{"formula": "BiSiTe3", "sg": "P-31m", "xc": "AMSET without the carriers' screening of phonons (r²SCAN's bands fitted to HSE06's, with spin-orbit coupling)", "S (AMSET, p = 10¹⁹ cm⁻³, T = 600 K) [μV K⁻¹]": 310, "polar optical phonon scattering rate of holes in the pure crystal at 600 K [per ps]": 127.2, "relative contribution of polar optical phonons to hole scattering in the pure crystal at 600 K [%]": 92, "p-type conductivity at p = 10¹⁹ cm⁻³ and 600 K (AMSET) [S/cm]": 37}
{"formula": "La2Si3O9", "sg": "P6_3/m", "xc": "PBE0", "atomic volume [Å³/atom]": 14.8}
{"formula": "scheelite-type BaMoO4", "sg": "I4_1/a", "xc": "r²SCAN+U, of the electrons alone, at long wavelengths", "refractive index anisotropy (Δn)": 0.006, "refraction index": 1.838}
{"formula": "K2ZrO3", "sg": "Pnma", "xc": "Meep, on r²SCAN with the gap of HSE06", "zone efficiency of a planar lens at 365 nm [%]": 36.4}
{"formula": "Li2HgSnSe4", "sg": "I-42m", "xc": "r²SCAN+rVV10", "volumetric mass density [g/cm3]": 5.24, "decomposition energy ΔEd (compound minus competing phases) [meV/atom]": -12, "crystal binding energy relative to isolated atoms [eV per atom]": 3.07, "experiment": "Li2HgSnSe4 (Pmn21): density = 5.219 g/cm³ (single crystal, calculated from X-ray cell)"}
{"formula": "SrGe4O9", "sg": "P321", "xc": "DFT-r2SCAN", "net magnetic moment μ [μ_B/atom]": 0.00}
{"formula": "CaLa2O4", "sg": "Cmce", "xc": "r²SCAN with the gap of HSE06, with independent particles", "film k at 193 nm": 0.59, "film refractive index at 193 nm": 2.86}
{"formula": "Ti3N2", "sg": "R-3c", "xc": "DFT-r2SCAN", "bulk modulus B0 [GPa]": 241}
{"formula": "Sr2SnO4", "sg": "P4_2/ncm", "xc": "DFT-r2SCAN", "CB to CB+1 separation ΔE at the CBM k-point [eV]": 0.73, "minimum energy spacing between the highest and second-highest valence bands near the band edge [eV]": 0.00, "mh* along the lightest direction [m_e]": 3.22, "largest principal effective mass of holes [m_e]": 6.86, "splitting between the spin-up and spin-down valence band maxima [eV]": 0.00, "separation ΔE between the top valence band and the next lower band at the hole band edge [eV]": 0.23}
{"formula": "SrPbGeO4", "sg": "P2_12_12_1", "xc": "DFT-r2SCAN", "computed Kane energy parameter of the lowest vertical band-to-band transition [eV]": 1.26}
{"formula": "orthorhombic perovskite NdGaO3", "xc": "DFT-HSE06", "atomic volume [Å³/atom]": 11.6, "experiment": "volume = 11.44 Å³/atom (diffraction)"}
{"formula": "Hf(SO4)2", "sg": "Pnma", "xc": "DFT-r2SCAN", "ε_elec from r2SCAN": 3.15}